Computed values

1. CoB (space group Pm-3m): PBEsol D(E) averaged from about 0.2 eV below to about 0.2 eV above EF 0.416 states/eV per atom, Fermi-surface average of vF 2.907 10⁵ m/s, directionally averaged bare plasma frequency 5.089 eV, directionally averaged resistivity–mean free path product 11.27 10⁻¹⁶ Ω m²
2. LaRu2 (space group P6/mmm): r2SCAN+SOC D(E) averaged from about 0.2 eV below to about 0.2 eV above EF 0.990 states/eV per atom, Fermi-surface average of vF 3.421 10⁵ m/s
3. fcc Ag, -2% (001) biaxial strain: PBEsol D(E) averaged from about 0.2 eV below to about 0.2 eV above EF 0.261 states/eV per atom, Fermi-surface average of vF 14.20 10⁵ m/s, directionally averaged bare plasma frequency 9.251 eV, in-plane Drude plasma frequency 9.246 eV, Drude plasma energy ħω_p along the c axis 9.260 eV, directionally averaged resistivity–mean free path product 8.323 10⁻¹⁶ Ω m² [observed: unstrained Ag (Fm-3m): plasma energy 8.9 eV (Drude fit to optical data), plasma energy 9.1 eV (Drude model parameter), plasma energy 9.17 eV (Drude fit to measured dielectric function)]
4. Ga3InN (space group Pm-3m): r2SCAN D(E) averaged from about 0.2 eV below to about 0.2 eV above EF 0.458 states/eV per atom, directionally averaged bare plasma frequency 5.939 eV, directionally averaged resistivity–mean free path product 10.16 10⁻¹⁶ Ω m²
5. B2 AuZn: LDA D(E) averaged from about 0.2 eV below to about 0.2 eV above EF 0.228 states/eV per atom
6. diamond-cubic Ge (space group Fd-3m), -0.75% (001) biaxial strain: PW91 (remark: doubtful) D(E) averaged from about 0.2 eV below to about 0.2 eV above EF 0.025 states/eV per atom
7. Pt3Cu (space group Pm-3m), fixed Au3Cu cell: PBEsol (remark: doubtful) D(E) averaged from about 0.2 eV below to about 0.2 eV above EF 0.957 states/eV per atom
8. Mo3Ti (space group Pm-3n): PBEsol D(E) averaged from about 0.2 eV below to about 0.2 eV above EF 0.922 states/eV per atom, G_VRH 70.00 GPa, Hill-averaged Young's modulus 190.7 GPa, elastic stiffness coefficient c11 425.1 GPa, elastic stiffness coefficient c12 133.4 GPa, elastic stiffness coefficient c44 40.73 GPa
9. Hf2Ge (space group I4/mcm), +1.2% biaxial strain in the (001) plane: BLYP (remark: doubtful: the k-mesh, or the interpolation on it, may be too coarse) D(E) averaged from about 0.2 eV below to about 0.2 eV above EF 0.395 states/eV per atom
10. AgMgPdSn (space group F-43m), on the lattice of LiMgPdSn: LDA D(E) averaged from about 0.2 eV below to about 0.2 eV above EF 0.237 states/eV per atom, Fermi-surface average of vF 11.49 10⁵ m/s
11. rock-salt ZrP: LDA D(E) averaged from about 0.2 eV below to about 0.2 eV above EF 0.431 states/eV per atom, Fermi-surface average of vF 8.259 10⁵ m/s
12. WTaCuAl5 (space group P4/mmm): PBE D(E) averaged from about 0.2 eV below to about 0.2 eV above EF 0.380 states/eV per atom
13. rock-salt YAs (space group Fm-3m), -4.5% biaxial strain in the (001) plane, other dimensions held: PBE D(E) averaged from about 0.2 eV below to about 0.2 eV above EF 0.116 states/eV per atom, ΔE vs. the undeformed cell 75.15 meV per atom, direction-averaged in-plane stress σip (positive for tension) -12.22 GPa
14. Ni2Si (space group I4/mmm): PBE D(E) averaged from about 0.2 eV below to about 0.2 eV above EF 0.407 states/eV per atom, Fermi-surface average of vF 6.487 10⁵ m/s
15. LiIrIn2 (space group Fm-3m): rev-vdW-DF2 D(E) averaged from about 0.2 eV below to about 0.2 eV above EF 0.382 states/eV per atom, Fermi-surface average of vF 8.716 10⁵ m/s, G_VRH 36.94 GPa, Hill-averaged Young's modulus 99.20 GPa, elastic stiffness coefficient c11 125.2 GPa, elastic stiffness coefficient c12 95.29 GPa
16. D022-TiGa3: PBEsol D(E) averaged from about 0.2 eV below to about 0.2 eV above EF 0.356 states/eV per atom, Fermi-surface average of vF 5.561 10⁵ m/s, G_VRH 83.41 GPa, Hill-averaged Young's modulus 201.1 GPa, elastic stiffness coefficient c11 209.2 GPa, elastic stiffness coefficient c12 91.47 GPa